Simulation summary

- WGeSi, (110)-oriented film, roughly 9 Å in thickness, outermost Ge sites occupied by Ta: DFT (PBE) (remark: doubtful: the k-mesh, or the interpolation on it, may be too coarse) N(E) within ~0.2 eV of EF 0.616 states/eV per atom
- 2H-WS2 (P63/mmc), sheet, 3 layers: PW91 electron affinity (EA) 4.04 eV; vs measured: WS2 (R3m): electron affinity = 3.62 eV (film, 1 layer, inverse photoemission with UPS)